Compound, Symmetry, Case, experiment, Theory, Remark, Result
tetragonal Mn3Ru3In2C2, #99, strained +3.6% in shear between [001] and [110], -, PBEsol, -, DOS near EF (about ±0.2 eV) 0.652 states/eV per atom; spin polarization near the Fermi level -20.66 %; largest atomic spin magnetic moment 2.536 μB; E_strain 4.782 meV per atom; shear stress component 3.329 GPa
hexagonal MnTe, #194, -2% [11-20] uniaxial strain, "MnTe (P63/mmc): ordered moment = 4.62 μB (for Mn, at 2 K, by neutron diffraction, on a single crystal)", LDA, not the ground state, DOS near EF (about ±0.2 eV) 1.271 states/eV per atom; mean carrier speed at the Fermi energy 2.676 10⁵ m/s; spin polarization near the Fermi level -48.22 %; largest atomic spin magnetic moment 3.126 μB
orthorhombic Sr2ZnBi2, #72, -, -, PBE+D3, -, DOS near EF (about ±0.2 eV) 0.100 states/eV per atom
cubic K2TlIn, #216, -2.4% [110] uniaxial strain, -, PBE, -, DOS near EF (about ±0.2 eV) 0.252 states/eV per atom; mean carrier speed at the Fermi energy 5.336 10⁵ m/s; E_strain 1.090 meV per atom; applied uniaxial stress (σ > 0 for tension) -0.401 GPa
GaAlSb2, Cm, +2% biaxial strain in the (001) plane, -, PBE, -, DOS near EF (about ±0.2 eV) 0.405 states/eV per atom; E_strain 4.865 meV per atom; mean in-plane normal stress in the tension-positive convention 1.502 GPa
Hf2Ti3CN4, R3m, +2.25% shear strain between [0001] and [1-100], -, PBE, -, DOS near EF (about ±0.2 eV) 0.354 states/eV per atom; E_strain 3.223 meV per atom; shear stress component 4.344 GPa
InNbS3, -, isolated sheet, -, r2SCAN, doubtful, DOS near EF (about ±0.2 eV) 0.345 states/eV per atom
monoclinic Ti2AgCu3Al2, #6, ε_biax = -4.5% in the (010) plane, -, LDA, -, DOS near EF (about ±0.2 eV) 0.779 states/eV per atom; largest atomic spin magnetic moment 0.000 μB
rhombohedral In2NSb, #160, -0.75% [11-20] uniaxial strain, -, PBE, -, DOS near EF (about ±0.2 eV) 0.313 states/eV per atom
tetragonal NdPd2Si2, #139, "under biaxial strain of +2.4% in the (001) plane, other dimensions fixed", -, WC, -, DOS near EF (about ±0.2 eV) 3.449 states/eV per atom; spin polarization near the Fermi level 81.76 %; largest atomic spin magnetic moment 3.223 μB
hexagonal RhCo, #187, ε_biax = +2% in the (0001) plane, -, LDA, -, DOS near EF (about ±0.2 eV) 1.632 states/eV per atom; mean carrier speed at the Fermi energy 2.796 10⁵ m/s; spin polarization near the Fermi level 20.84 %; largest atomic spin magnetic moment 1.500 μB
trigonal CdMnTe2, #164, -1% [0001] uniaxial strain, -, LDA, doubtful, DOS near EF (about ±0.2 eV) 0.703 states/eV per atom
orthorhombic NaCuInS3, #44, -, -, LDA (VWN), -, DOS near EF (about ±0.2 eV) 0.446 states/eV per atom
WFeB8, C2/m, -, -, r2SCAN, -, DOS near EF (about ±0.2 eV) 0.090 states/eV per atom
tetragonal HfNbO4, #115, 10 GPa, -, revPBE, -, DOS near EF (about ±0.2 eV) 0.654 states/eV per atom
trigonal Pt3Se4Te2, #156, ε_biax = +1% in the (0001) plane, -, r2SCAN+rVV10, -, DOS near EF (about ±0.2 eV) 0.294 states/eV per atom